Simulation summary

Compound; Space group; Case; measured; Method; Remark; Result
VSnPtSe6; Cm; -; -; HSE06+D3(BJ); doubtful: it includes the strain energy of another functional's geometry; formation energy -0.5 eV/atom
trigonal IrZrP; P31m; -; -; HSEsol; -; density of states within about 0.4 eV of the Fermi level 0.431 states/eV per atom
indium antimonide (InSb); -; N substitutional on Sb (NSb), 1 out of 16; undoped InSb (zinc blende, F-43m): band gap = 0.23 eV (literature experimental data extrapolated to 0 K); r2SCAN50; -; "theoretical widest gap near the Fermi level 1.422 eV; theoretical gap between filled and empty levels 1.422 eV"
trigonal Sn6AuPt2; P-31m; -; -; DFT (r2SCAN); -; formation energy -0.3 eV/atom
M-type gadolinium tantalate; -; Lu substitutional on Ta (LuTa), 1 out of 4; -; DFT (r2SCAN); -; "net spin moment of the cell 26 μB; largest spin moment on one atom 6.923 μB"
monoclinic Ag6YMg; C2/m; neutral missing Y atom (VY), 32-site supercell; -; DFT (r2SCAN); -; density of states within about 0.4 eV of the Fermi level 0.374 states/eV per atom
Fe2Al; P-3m1; -; -; DFT-LDA; -; "magnetocrystalline anisotropy per volume (positive for an easy axis) -1.016 MJ/m³; orbital moment of the most magnetic element 0.037 μB; Poisson's ratio (Hill average) 0.301; longitudinal speed of sound in a polycrystal 6.646 km/s; transverse speed of sound in a polycrystal 3.549 km/s; elastic Debye temperature 526.1 K"
rhombohedral Ni3Mg2B; R-3m; neutral missing Mg atom (VMg), 24-site supercell; -; HISS; -; density of states within about 0.4 eV of the Fermi level 0.294 states/eV per atom